DFT results

B31 MnP | DFT-LDA | density of electronic states g(E) within roughly 0.2 eV on either side of the Fermi level: 0.509 states/eV per atom | spin polarization near the Fermi level: -51.33 % | maximum local spin moment: 1.630 Bohr magnetons; vs lab value: ordered moment 1.3 μB (for Mn)
ordered In0.125Ga0.875Sb (P-4m2, No. 115), far configuration | r2SCANh | calculated widest gap in the density of states around EF: 0.246 eV | calculated gap between the highest occupied and lowest unoccupied levels: 0.246 eV
ThGeTe(100) surface (I4/mmm, No. 139), thickness t = 8.3 Å | r2SCAN+SOC (remark: doubtful: it includes the strain energy of another functional's geometry) | surface energy: 0.98 J/m^2
Cd2Hg2SeTe3(11-20) surface (R3m, No. 160), thickness t = 9.3 Å | DFT (PBE) | calculated VBM–CBM gap: 0.91 eV
InGaAlAs3(10-10) surface (P6_3mc, No. 186), thickness t = 3.5 Å | DFT (r2SCAN) | calculated minimum direct band gap: 1.903 eV
WMoS2Te2 (P3m1), In substituting for W, 1 in 4 | rVV10 | substitutional energy: 3.07 eV
beta-InSe | HSEsol | calculated VBM–CBM gap: 1.05 eV; vs lab value: band gap 1.34 eV (12 K, photoluminescence)
BaSrTi2O6 (Cm, No. 8), point defect N_O (site 4 of 4), 4.17% N doping | DFT (PBE) | lattice parameter a: 5.696 Å | b-axis lattice constant: 5.675 Å | unit-cell parameter c: 7.973 Å | average distance from the dopant site to its nearest neighbor: 2.017 Å | relative change in volume per atom: 0.434 %
ordered Al0.75Ga0.25Sb (P3m1, No. 156) | MACE-MPA-0 (machine-learned potential) (remark: doubtful: the cell and its end members may not have kept one structure) | mixing energy relative to AlSb and GaSb in the P63mc structure: -2.392 meV per atom
SnCuO2 (P4mm, No. 99), sheet, 3 monolayers | PBE+D3(BJ) (remark: doubtful) | density of electronic states g(E) within roughly 0.2 eV on either side of the Fermi level: 0.321 states/eV per atom
InY2AlN4 (P3m1), (11-20) surface, 7.2 Å film | DFT (PBEsol) | nearest-neighbor distance averaged over all atoms: 2.027 Å | film thickness t from the outermost nuclear positions: 5.690 Å | separation of the closest pair of atoms: 1.806 Å
MoSi2-type Hf2Cu (I4/mmm, No. 139), neutral point defect O_i, supercell size: 27 atoms, chemical potential limit: Hf-rich | MACE-MPA-0 (machine-learned potential) | defect formation enthalpy ΔHf: -4.37 eV
triclinic RuP4(001) surface, thickness t = 11.6 Å | DFT (PBEsol) | ionization potential: 5.00 eV
MgCd3Te4 (R3m), (11-20) surface, 11.5 Å film | DFT (PBEsol) | electron affinity: 3.84 eV
TaSiCSn (Pmm2, No. 25), neutral point defect V_Sn, relative to the pure elements, supercell of 32 atoms | DFT (PBE) | defect formation enthalpy ΔHf: -0.02 eV
TaVO5(010) surface (P2_1/m, No. 11), thickness t = 5.6 Å | DFT (PBEsol) | electron affinity: 4.87 eV
Zn2AsBr(11-20) surface (R3m, No. 160), thickness t = 8.1 Å | DFT-LDA | surface energy: 0.32 J/m^2
Sn3GeSi8 (C2) | GLLB-SC | harmonic mean of the directional hole effective masses: 0.169 mₑ
InAlPAs (Pm), (010) surface, 18.4 Å film | PET-OMat-S+D3(BJ) (machine-learned potential) | surface energy: 0.82 J/m^2
MgCd2ZnCo2O6 (Cm, No. 8) | DFT (PBEsol) | total magnetic moment per atom: 0.51 μ_B/atom
In2PO5 (P-1, No. 2), point defect N_O (site 1 of 5), 1-in-20 replacement | DFT (PBEsol) | substitutional energy: 4.36 eV
Rh2SbSe8 (P-1, No. 2) | PET-OMAD-S (machine-learned potential) | ΔEf: -0.28 eV/atom
Ga2CS(11-20) surface (R3m, No. 160), thickness t = 8.8 Å | HSE06@PBE | calculated VBM–CBM gap: 1.47 eV
vacancy-ordered double perovskite Cs2SnCl6(110) surface (Fm-3m, No. 225), thickness t = 14.6 Å | PBEsol+D3(BJ) | electron affinity: 4.30 eV